Calculated properties

Ge4VW (No. 26) by r2SCAN => DOS within ~0.4 eV of E_F 0.397 states/eV per atom
LaNOZn (No. 129) by GW (G0W0@PBEsol) => calculated energy band gap 2.26 eV
Mg2S2SeTeZn2 (No. 1), -3% (001) biaxial strain by PET-OMat-S (machine-learned potential) => ΔE vs. the undeformed cell 11.00 meV per atom, ⟨σ_∥⟩ (tension positive) -2.293 GPa
HfO6Sr2Ti (No. 83), uniaxially strained by -0.5% along [001] by PBEsol => avg. transverse strain ε_T 0.145 %
rock-salt SnSb (Fm-3m) by vdW-DF-C09 => enthalpy of formation -0.05 eV atom⁻¹
FeNi (No. 12), uniaxially strained by +3% along [010] by PET-OMat-S (machine-learned potential) => volume per atom 11.4 Å3/atom; vs observed: unstrained FeNi (P4/mmm): volume = 11.49 Å³/atom (diffraction)
CuKMoN2 (No. 115), uniaxially strained by -0.5% along [100] by SevenNet-l3i5 (machine-learned potential) => ΔE vs. the undeformed cell 0.055 meV per atom, uniaxial stress (tension positive) -0.241 GPa
Mo4SSeTe6, atomically thin sheet by PBE+D3(BJ) => unit cell dimension a 3.377 Å, lattice constant b 6.192 Å, mean nearest-neighbour distance 2.624 Å, distance between the outermost atomic planes 10.36 Å
ordered Rb0.5K0.5Cl (No. 123), uniaxially strained by +1.5% along [100] by PBE+D3(BJ) (remark: without LO-TO splitting) => highest Γ-point phonon frequency 149 cm^-1
CaF4Mg (No. 65), uniaxially strained by +2.4% along [100] by MACE-MPA-0 (machine-learned potential) => ΔE vs. the undeformed cell 3.273 meV per atom, uniaxial stress (tension positive) 3.111 GPa
Be2Mo (Fd-3m), at 9 GPa by PBE => volume per atom 10.0 Å3/atom
CNTi2 (No. 187) by PET-OMAD-S (machine-learned potential) => volume per atom 11.4 Å3/atom